ZnVSiO5 [P-1] was studied in r2SCAN+U (remark: without LO-TO splitting), where its maximum zone-center phonon frequency (no LO-TO splitting) equals 1000 cm-1. IrP2O7 [P-1, triclinic] was studied in r2SCAN (remark: without LO-TO splitting), where its maximum zone-center phonon frequency (no LO-TO splitting) equals 1192 cm-1. FeK3O2 [P4_12_12, tetragonal] was studied in r2SCAN (remark: without LO-TO splitting), where its maximum zone-center phonon frequency (no LO-TO splitting) equals 707 cm-1. As measured, WSnO4 (P213) has a highest zone-centre phonon of 955.8 cm⁻¹ (Raman and infrared spectroscopy). Within r2SCAN, cubic WSnO4 (remark: without LO-TO splitting) is found to have a maximum zone-center phonon frequency (no LO-TO splitting) of 972 cm-1. Within r2SCAN, AlIrFeTi [F-43m, cubic] (remark: without LO-TO splitting) is found to have a maximum zone-center phonon frequency (no LO-TO splitting) of 345 cm-1. Within r2SCAN, SrHf4P6O24 [R-3, rhombohedral] (remark: without LO-TO splitting) is found to have a maximum zone-center phonon frequency (no LO-TO splitting) of 1222 cm-1. MoMg3O6 [R3, rhombohedral] was studied in r2SCAN (remark: without LO-TO splitting), where its maximum zone-center phonon frequency (no LO-TO splitting) equals 791 cm-1. CH3Cl3Te [P21/c] was studied in r2SCAN+rVV10 (remark: without LO-TO splitting), where its maximum zone-center phonon frequency (no LO-TO splitting) equals 3182 cm-1. V8N [P42/mnm] was studied in r2SCAN (remark: without LO-TO splitting), where its maximum zone-center phonon frequency (no LO-TO splitting) equals 722 cm-1. W3KCl9 [P-31m, trigonal] was studied in r2SCAN+U (remark: without LO-TO splitting), where its maximum zone-center phonon frequency (no LO-TO splitting) equals 338 cm-1. AlSiO4H phase Egg was studied in r2SCAN (remark: without LO-TO splitting), where its maximum zone-center phonon frequency (no LO-TO splitting) equals 2966 cm-1. BaSr2TiO5 [Immm] was studied in r2SCAN (remark: without LO-TO splitting), where its maximum zone-center phonon frequency (no LO-TO splitting) equals 589 cm-1. Within r2SCAN+rVV10, 1T-SiTe2 (remark: without LO-TO splitting) is found to have a maximum zone-center phonon frequency (no LO-TO splitting) of 327 cm-1. Within r2SCAN+rVV10, In4CdBr6 [P4/mnc, tetragonal] (remark: without LO-TO splitting) is found to have a maximum zone-center phonon frequency (no LO-TO splitting) of 170 cm-1. In experiments on RbGe3NbO9 (P-6c2), the highest zone-centre phonon is 990 cm⁻¹ (powder, Raman). Within r2SCAN, RbGe3NbO9 [P-6c2, hexagonal] (remark: without LO-TO splitting) is found to have a maximum zone-center phonon frequency (no LO-TO splitting) of 976 cm-1. Mo2BaTl2O8 [R-3m, rhombohedral] was studied in r2SCAN (remark: has imaginary modes; without LO-TO splitting), where its maximum zone-center phonon frequency (no LO-TO splitting) equals 912 cm-1. Within r2SCAN+U, CaCoC2O6 [R-3, rhombohedral] (remark: without LO-TO splitting) is found to have a maximum zone-center phonon frequency (no LO-TO splitting) of 1422 cm-1. Cu4SnP10 [R3m] was studied in r2SCAN (remark: without LO-TO splitting), where its maximum zone-center phonon frequency (no LO-TO splitting) equals 494 cm-1. AlInAg2Se4 [I-4, tetragonal] was studied in r2SCAN+rVV10 (remark: without LO-TO splitting), where its maximum zone-center phonon frequency (no LO-TO splitting) equals 353 cm-1. ZrYO3 [C2, monoclinic] was studied in r2SCAN (remark: without LO-TO splitting), where its maximum zone-center phonon frequency (no LO-TO splitting) equals 622 cm-1. SnAl4O7 [Pmn2_1, orthorhombic] was studied in r2SCAN (remark: without LO-TO splitting), where its maximum zone-center phonon frequency (no LO-TO splitting) equals 1004 cm-1. InCs3S3 [C2/m, monoclinic] was studied in r2SCAN+rVV10 (remark: without LO-TO splitting), where its maximum zone-center phonon frequency (no LO-TO splitting) equals 330 cm-1. PrSc3B4O12 [C2/c, monoclinic] was studied in r2SCAN (remark: without LO-TO splitting), where its maximum zone-center phonon frequency (no LO-TO splitting) equals 1355 cm-1. GaBiGeO5 [C2/c, monoclinic] was studied in r2SCAN (remark: without LO-TO splitting), where its maximum zone-center phonon frequency (no LO-TO splitting) equals 807 cm-1. VBa2O4 [Pnma, orthorhombic] was studied in r2SCAN+U (remark: has imaginary modes; without LO-TO splitting), where its maximum zone-center phonon frequency (no LO-TO splitting) equals 777 cm-1. SnTiHfO6 [P4_2nm, tetragonal] was studied in r2SCAN (remark: without LO-TO splitting), where its maximum zone-center phonon frequency (no LO-TO splitting) equals 789 cm-1. SrB2O4 [Pbcn, orthorhombic] was studied in r2SCAN (remark: without LO-TO splitting), where its maximum zone-center phonon frequency (no LO-TO splitting) equals 1587 cm-1. alpha-Zn3BO7P was studied in r2SCAN (remark: without LO-TO splitting), where its maximum zone-center phonon frequency (no LO-TO splitting) equals 1306 cm-1. Within r2SCAN, In2TeO6 [Pnnm, orthorhombic] (remark: without LO-TO splitting) is found to have a maximum zone-center phonon frequency (no LO-TO splitting) of 746 cm-1. Within r2SCAN+U, MnTlF3 [Pm-3m, cubic] (remark: without LO-TO splitting) is found to have a maximum zone-center phonon frequency (no LO-TO splitting) of 380 cm-1. AlIn2MnS6 [C2/c, monoclinic] was studied in r2SCAN (remark: without LO-TO splitting), where its maximum zone-center phonon frequency (no LO-TO splitting) equals 381 cm-1. NH4AlF4 [P42/mbc] was studied in r2SCAN+rVV10 (remark: without LO-TO splitting), where its maximum zone-center phonon frequency (no LO-TO splitting) equals 3362 cm-1.